First-principles data

Calculations on SnGe2Si5 (space group P3m1) with r2SCAN yield a volume per atom of 22.3 Å³ per atom.
Calculations on SnPbGe3Si3 (space group Pm) (-0.8% biaxial strain in the (001) plane) with PBEsol yield a volume per atom of 24.7 Å³ per atom.
With PET-MAD-S 1.6 (machine-learned potential), we obtain for Zn₆S₅Se (space group C2/m, #12) a volume per atom of 16.6 Å³ per atom.
Calculations on TaRuPtPd (space group Pmmm, #47) with r2SCAN yield a volume per atom of 15.0 Å³ per atom.
Calculations on V₄SiSe₈ (space group F4̄3m, #216) with PET-OMat-S (machine-learned potential) yield a volume per atom of 20.1 Å³ per atom.
With r2SCAN, we obtain for CaScLi₂Ga₂ (space group P3̄m1, #164) (+1.5% biaxial strain parallel to (0001)) a volume per atom of 21.2 Å³ per atom.
With r2SCAN, we obtain for IrRh2Zn (space group Cmmm) a volume per atom of 13.8 Å³ per atom.
With SevenNet-l3i5+D3(BJ) (machine-learned potential), we obtain for In₂Br₅Cl (space group P1, #1) a volume per atom of 30.8 Å³ per atom.
Calculations on CaLaPdAu (space group F4̄3m, #216) with r2SCAN-L yield a volume per atom of 24.5 Å³ per atom.
Calculations on Lu₂TaNbSe₈ (space group C2, #5) with BEEF-vdW yield a volume per atom of 25.0 Å³ per atom.
With LDA, we obtain for Au₄AgSn₃ (space group Pmm2, #25) (remark: doubtful: it relaxed to a cell whose proportions differ from the given one's by over 8%) a volume per atom of 21.2 Å³ per atom.
Experimentally, unstrained LaCuO2 (R-3m) has a volume of 18.10 Å³/atom (diffraction). Calculations on delafossite LaCuO2 (space group R-3m) (+1% uniaxial strain along [11-20]) with HSE06 yield a volume per atom of 18.2 Å³ per atom.